Ir1 Mn3 in #194, -2.25% axial strain along [1-100] at fixed cross-section by PBE+SOC => density of states within about 0.2 eV of the Fermi level 1.082 states/eV per atom
I4 Li1 V1, ultrathin sheet by DFT (LDA) (remark: not the ground state) => largest spin moment on one atom 1.796 μB
Hf2 O8 Ti1 Zr1 in #111 by DFT (r2SCAN) => theoretical smallest direct gap 3.872 eV
Ag1 Bi2 Cu2 Ni3 in #25, -2.4% [010] uniaxial strain by DFT-PBE => lattice constant a 4.249 Å, lattice constant b 5.813 Å, lattice constant c 5.262 Å, density 10.59 g/cm³, mean distance to the nearest neighbour 2.620 Å, shortest distance from Cu to its first shell of neighbours 2.508 Å
Hf1 O4 Sn1 in #51 by DFT (r2SCAN) => theoretical smallest direct gap 3.685 eV
Bi1 Eu2 Sb4 Sr1 in #140 by PBE+U => formation energy -0.59 eV/atom
CsN3 in P4/mmm by DFT-PBEsol => static dielectric constant 6.6
Al4As3Sb in Cm, +4.5% biaxial strain in the (010) plane by GW (G₀W₀@PBE) => theoretical band gap 1.14 eV
Br4 K2 Pd1 in #139 by DFT-PBE => theoretical band gap 0.00 eV; vs measured: Br4 K2 Pd1 (P4/mmm): optical gap 1.82 eV (single crystal, 8 K, optical absorption)
Al1 Co6 Ir2 Ta3 in #8, 6 GPa by PET-OMat-S (machine-learned potential) => volume 13.1 Å³/atom
MoSTe in F-43m by DFT-PBEsol => density 6.508 g/cm³, mean distance to the nearest neighbour 2.505 Å, lattice constant a 10.14 Å, mean distance from the Mo site to its 3 nearest neighbours 2.350 Å
Hf2 O10 Zr3 in #166, -2% [0001] uniaxial strain by LAK => theoretical band gap 4.05 eV
TiSi in Cmmm by WC => density of states within about 0.2 eV of the Fermi level 0.542 states/eV per atom, mean Fermi velocity 4.388 10⁵ m/s
Hf1 Mo1 N2 in #187, +2% biaxial strain parallel to (0001) by DFT-PBEsol => lowest optical phonon at the zone centre (negative if imaginary) 58.03 cm⁻¹
N2 Si1 Zn1 in #156 by DFT-PBE => elastic constant C13 76.54 GPa, elastic constant C33 366.4 GPa, elastic constant C44 71.73 GPa, Poisson's ratio (Hill average) 0.268, longitudinal speed of sound in a polycrystal 7.838 km/s, transverse speed of sound in a polycrystal 4.412 km/s
S1 Se1 Ti1, ultrathin sheet, biaxial strain ε$_∥$ = +3% by GFN1-xTB (tight binding) (remark: without LO-TO splitting) => highest zone-center phonon frequency 284 cm-1